Simulation summary

- HfSnSSe3, nanosheet: LDA (remark: doubtful: it includes the strain energy of another functional's geometry) ΔH_f -0.79 eV/atom
- tetragonal Ga2Te5 (#87), +3% axial strain along [100] at fixed cross-section: LDA calculated lowest direct band-gap energy E_dir 1.055 eV [lab value: Ga2Te5 (I4/m): smallest direct gap = 1.36 eV (film, optical absorption corrected for scattering)]